crystal	symmetry	system	functional	result	experimental value
K<sub>2</sub>BaMnV<sub>2</sub>O<sub>8</sub>	P-3m1, #164	(11-20) in-plane biaxial strain of -1%	DFT-HSE06	calculated band gap 3.74 eV	-
HfTi<sub>3</sub>V<sub>8</sub>N<sub>4</sub>	I4mm, #107	-	DFT-r2SCAN	density of states within about 0.4 eV of the Fermi level 0.781 states/eV per atom	-
Ba3SrCu2O6	C2	-	mBEEF	calculated smallest direct gap 0.207 eV	-
CdBe<sub>3</sub>S<sub>3</sub>Se	Amm2, #38	-	LAK	volume 18.3 Å³ per atom	-
antiperovskite Sc<sub>3</sub>InN	-	-	DFT-r2SCAN	calculated band gap 0.00 eV	-
LaCuOSe	P4/nmm, #129	-	DFT (LDA)	calculated band gap 1.42 eV	band gap 2.8 eV (direct)
CSe2	R-3c	-	TASK	calculated smallest direct gap 3.369 eV	-
C<sub>10</sub>H<sub>3</sub>Br<sub>2</sub>Cl<sub>2</sub>IN<sub>2</sub>	P1, #1	at 2 gigapascals	HISS	calculated band gap 4.23 eV	-
Ti<sub>2</sub>Nb<sub>4</sub>Mo<sub>8</sub>AlAg	C2/m, #12	+0.8% strain applied along the [100] axis	DFT-r2SCAN	longest distance from Al to its first shell of neighbours 2.773 Å; mean transverse strain -0.243 %	-
Pb4SnS5	R-3m	+4.5% shear strain between [11-20] and [1-100]	vdW-DF2	calculated smallest direct gap 0.366 eV	-
B5PAs3Sb	R3m	-	GFN1-xTB (tight binding)	volume 13.5 Å³ per atom	-
HfTaNbN<sub>3</sub>	P3m1, #156	-	DFT-r2SCAN	volume 11.0 Å³ per atom	-
cubic NaTaO<sub>3</sub>	Pm-3m, #221	-	DFT-HSE06	Poisson's ratio (Hill average) 0.261; longitudinal speed of sound in a polycrystal 7.508 km/s; transverse speed of sound in a polycrystal 4.272 km/s; elastic Debye temperature 613.4 K	-
SnIn2Se4	R3m	R3m order with 30% unlike pairs	r²SCAN+rVV10	volume 25.9 Å³ per atom	-
C<sub>3</sub>H<sub>9</sub>ClSi	P2<sub>1</sub>/m, #11	+1.8% shear, axes [001] and [010]	rVV10	energy relative to the unstrained cell 0.038 meV/atom; shear stress 0.066 GPa	-
hexagonal-diamond Ge	-	(11-20) in-plane biaxial strain of +3%	Tersoff (force field)	volume 23.7 Å³ per atom	unstrained Ge (Fd-3m): volume 22.64 Å³/atom (298 K, diffraction)